Computed values

When a (001) slab of rutile hafnium oxide (8.0 Å thick film) is calculated with PBE0@PBE, the calculated band gap is 5.52 eV. Experiment gives bulk HfO2 (P21/c) a band gap of 5.9 eV.
When Ni6BSi2 in P-62m is calculated with PBEsol, the volume is 10.0 Å³ per atom. In experiments on Ni6BSi2 (P-62m), the volume is 10.38 Å³/atom (diffraction).
When Al2Cu in P-3m1 is calculated with r2SCAN, the density of states within about 0.4 eV of the Fermi level is 0.241 states/eV per atom.
When a (100) slab of orthorhombic nickel germanide (8.1 Å thick film) is calculated with MACE-MPA-0 (machine-learned potential), the surface energy is 1.57 J/m².
We ran MACE-MPA-0 (machine-learned potential) on CuCo2 in C2/m and found that its bulk modulus is 161 GPa.
When a (111) slab of CaF2-type nickel disilicide (9.3 Å thick film) is calculated with SevenNet-l3i5 (machine-learned potential), the surface energy is 0.98 J/m².
When a (10-11) slab of NiAl (nickel monoaluminide) in P6/mmm (7.6 Å thick film) is calculated with LDA, the calculated band gap is 0.00 eV. Experimentally, bulk NiAl (CsCl structure, Pm-3m) has a band gap of 0 eV (metallic, no gap).
When a 2D slab of TaVTe4 in P2/m (layer number N = 1) is calculated with LDA (VWN), the density of states within about 0.2 eV of the Fermi level is 0.663 states/eV per atom, the spin polarisation near the Fermi level is -5.77 % and the largest spin moment on one atom is 0.977 μB.
When a (110) slab of zincblende aluminum nitride (9.3 Å thick film) is calculated with PBEsol+D3 (remark: doubtful: it includes the strain energy of another functional's geometry), the surface energy is 2.83 J/m².
When VNbCN in P3m1 is calculated with PET-OMat-S (machine-learned potential), the formation energy is -0.68 eV per atom.
We ran r2SCAN on a (0001) slab of hexagonal diamond tin in P6_3/mmc (slab thickness 11.4 Å, H-passivated) and found that its electron affinity is 4.46 eV.
When a (100) film of MnP (about 10 Å thick, with B for the outermost P) is calculated with r2SCAN (remark: doubtful), the work function is 4.79 eV.
We ran revPBE+D3(BJ) on a neutral lithium monovacancy (4-fold site) in AlAuLi2As2 in R3m (24-atom simulation cell, with respect to the elemental phases) (remark: doubtful: it includes the strain energy of another functional's geometry) and found that its formation energy is 1.27 eV.
We ran r2SCAN on a manganese-for-tungsten substitution (next to 4 Mo and 4 W) in MoW in C2/m (substitution level 1/12) and found that its lattice constant a is 9.962 Å, its lattice constant b is 3.154 Å, its lattice constant c is 8.921 Å, its mean distance from the doped site to its 8 nearest neighbours is 2.739 Å and its change in volume per atom is -0.612 %.
We ran PBE+D3(BJ) on GaIn3Se4 in Pm and found that its hole mass (harmonic mean over directions) is 0.120 m_e.
We ran PET-MAD-S 1.6 (machine-learned potential) on a (100) slab of PdCs2I6 in I4/mmm (18.5 Å thick film) and found that its surface energy is 0.12 J/m².